[PET-MAD-S 1.6 (machine-learned potential)] Li2GeSe3 (Cc, #9): atomic volume = 24 A^3/atom
[DFT-PBEsol] Ta2NbN3 (tantalum niobium nitride) (P-62m, #189), (10-10) surface plane, 18.0 Å film: average nearest-neighbor distance ⟨d_NN⟩ = 2.055 Å, slab thickness between the outermost nuclei = 17.02 Å, shortest nearest-neighbor distance = 1.965 Å
[hybrid DFT (HSE06)] Mg3ZnSnSiO8 (R3m, #160) (remark: doubtful: it includes the strain energy of another functional's geometry): mixing energy relative to Mg4SnSiO8 and Zn4SnSiO8 in the F-43m structure = -2.331 meV per atom
[DFT-PBE] ScInN2 (R-3m): lowest q = 0 optical phonon frequency ν_opt (minus sign if imaginary) = 97.30 1/cm
[DFT-PBEsol] ordered Hf0.5Ti0.5N (P4/mmm, #123), Pb dopant on a Ti site (Pb_Ti), 1 in 8: unit cell dimension a = 3.134 Å, unit cell dimension c = 4.425 Å, average bond length at the dopant site (6 nearest neighbors) = 2.388 Å, per-atom volume change ΔV/V_0 = 4.043 %
[DFT-PBEsol] VSnH (vanadium tin hydride) (P-6m2, #187), (11-20) surface plane, 4.9 Å film: density of electronic states g(E) within roughly 0.2 eV on either side of the Fermi level = 0.690 states/eV per atom
[r2SCAN0+D4] K2Na3Cl5 (I4/mmm), (100) surface, 6.3 Å film: valence band maximum below the vacuum level = 7.4 eV
[DFT (LDA)] PbHgS2 (lead mercury sulfide) (R3m, #160) (remark: doubtful: it includes the strain energy of another functional's geometry): E_f = -0.3 eV atom⁻¹
[HSE06@PBE] ZnS2 (zinc sulfide) (Pa-3, #205), (001) surface plane, 6.0 Å film: calculated band-gap energy = 2.5 eV; vs experimental value: bulk ZnS2 (Pa-3): band gap 2.7 eV
[DFT-PBE] CdPbSnS3 (cadmium lead tin sulfide) (Pm, #6): ρ = 5.835 g/cc, average nearest-neighbor distance ⟨d_NN⟩ = 2.697 Å, unit cell dimension a = 7.147 Å, cell length b = 4.089 Å, unit cell dimension c = 10.41 Å, β angle of the conventional unit cell = 91.55 deg
[PET-OMat-S (machine-learned potential)] NbWSi4 (niobium tungsten silicide) (Cmmm, #65), neutral Nb-on-W antisite (Nb_W), 36-atom cell, from the pure elements: defect formation enthalpy ΔH_f = -0.2 eV
[rev-vdW-DF2] GeBi2Te4 (R-3m, #166), ultrathin sheet, 1 layer: valence band maximum below the vacuum level = 5.4 eV
[DFT-PBE] Ni-Cu-Al compound NiCuAl (I4mm, #107): elastic tensor component C33 = 181.5 GPa, elastic tensor component C44 = 106.8 GPa, VRH Poisson's ratio = 0.384
[GFN1-xTB (tight binding)] AgCl (silver chloride) (F-43m, #216): Γ-point frequency of the computational cell's topmost phonon branch = 222.3 1/cm
[DFT (LDA)] In2GaAs3 (indium gallium arsenide) (P3m1, #156), (11-20) surface plane, 4.2 Å film: valence band maximum below the vacuum level = 5.2 eV
[PET-MAD-S 1.6 (machine-learned potential)] NbSiC2 (R3m, #160), (11-20) surface plane, 9.6 Å film: specific surface energy = 2.0 J m-2
[DFT-PBE] wurtzite ZnS, P dopant on a S site (P_S), 12.5% P: unit cell dimension a = 3.832 Å, unit cell dimension c = 6.360 Å, average bond length at the dopant site (4 nearest neighbors) = 2.334 Å, per-atom volume change ΔV/V_0 = 0.203 %
[PET-MAD-S 1.6 (machine-learned potential)] RuPt4 (I4/mmm): elastic tensor component C44 = 67.33 GPa
[PET-MAD-S 1.6 (machine-learned potential)] LaPd2Sb2 (P4/nmm), (100) surface, 7.1 Å film: specific surface energy = 0.8 J m-2
[PBE0@PBE] ordered In0.5Ga0.5Se (R3m, #160), ultrathin sheet, 2 layers: calculated lowest direct bandgap = 2.427 eV
[DFT (LDA)] GeSi3C3Sn (P3m1, #156), neutral Si vacancy (V_Si) (next to 4 C), 32-atom cell: density of electronic states g(E) within roughly 0.4 eV on either side of the Fermi level = 0.165 states/eV per atom
[PBEsol+D3(BJ)] alpha-quartz SiO2 (P3221), (0001) surface, 16.4 Å film (remark: doubtful: it includes the strain energy of another functional's geometry): specific surface energy = 2.4 J m-2; vs experimental value: SiO2 (quartz, P3121): mean surface energy 0.78 J/m² (powder)
[PET-OMAD-S (machine-learned potential)] In (Im-3m): atomic volume = 26 A^3/atom; vs experimental value: In (I4/mmm): volume 26.14 Å³/atom (diffraction)
[DFT (LDA)] VTeSe, Ta dopant on a vanadium site (Ta_V) in a sheet, 8.33% Ta (remark: doubtful): work function φ = 5.1 eV